Calculated properties

ordered SrHf₀.₅Zr₀.₅O₃ [C2/m]
functional: PBE
remark: doubtful: it includes the strain energy of another functional's geometry
relative energy E_rel (reference: Pmna structure): 0.250 meV per atom

Al₂NP [P3m1], +2.4% strain along the [11̄00] axis, no transverse cell relaxation
functional: PET-OMAD-S (machine-learned potential)
remark: without LO-TO splitting
highest phonon wavenumber at q = 0 (without LO–TO splitting): 628 cm^-1

Bi₂STe₂, 2D sheet
functional: PBE0@PBE
calculated direct band gap: 2.344 eV

Au₂CuSn₃ [Cm]
functional: PET-OMat-S (machine-learned potential)
remark: without LO-TO splitting
highest phonon wavenumber at q = 0 (without LO–TO splitting): 206 cm^-1

Al4PSbAs2 [I-4], +2.4% biaxial strain in the (001) plane, other dimensions held
functional: PBE0
calculated direct band gap: 2.373 eV

Fe₄V₂O₉ [P2₁/c]
functional: PBE+U
highest spin moment of any atom: 4.240 μ_B

Ba₂CdTeS₆ [I4/m], under an applied pressure of 3 GPa
functional: PBEsol
volume strain εV: -5.327 %

GaN (gallium(III) nitride), at the lattice parameters of AlN
functional: r²SCAN
remark: without LO-TO splitting
highest phonon wavenumber at q = 0 (without LO–TO splitting): 782 cm^-1
lab value: unstrained GaN (P63mc): highest zone-centre phonon = 692 cm⁻¹ (300 K, inelastic x-ray scattering)

CdMn₂SnO₆ [P3̄m1]
functional: optB88-vdW
highest spin moment of any atom: 3.398 μ_B

LaYB₄C₄ [P4/m]
functional: MS2
remark: doubtful: it includes the strain energy of another functional's geometry
ΔHf: -0.48 eV per atom

ordered Si₀.₅Ge₀.₃₇₅Sn₀.₁₂₅ [Cm], under uniaxial strain of +2.4% in the [010] direction
functional: PET-MAD-S 1.6 (machine-learned potential)
ΔE vs. the undeformed cell: 4.459 meV per atom
uniaxial stress (+ tensile, − compressive): 2.590 GPa

Hg₂AsI [P3m1]
functional: SevenNet-0 (machine-learned potential)
ΔHf: -0.02 eV per atom

AuCoSe₂ [R3m]
functional: PBE
atomic volume: 21.6 Å³ per atom

Fe₆CoPt₅ [P4/mmm]
functional: LDA
electronic DOS in a window of about ±0.4 eV centered on the Fermi energy: 0.989 states/eV per atom
spin polarization around the Fermi energy: -24.23 %
highest spin moment of any atom: 2.729 μ_B

Heusler FeCo₂Si
functional: PBE
remark: doubtful
electronic DOS in a window of about ±0.2 eV centered on the Fermi energy: 0.723 states/eV per atom
spin polarization around the Fermi energy: -49.05 %

TaWC₂ [P3m1], under uniaxial strain of -3.6% in the [11̄00] direction
functional: PBE
a: 3.224 Å
unit cell dimension c: 5.847 Å
ρ_calc: 12.04 g cm⁻³
mean nearest-neighbor separation: 2.038 Å
d_min(C–first shell): 2.005 Å
d_max from C to its first coordination shell: 2.090 Å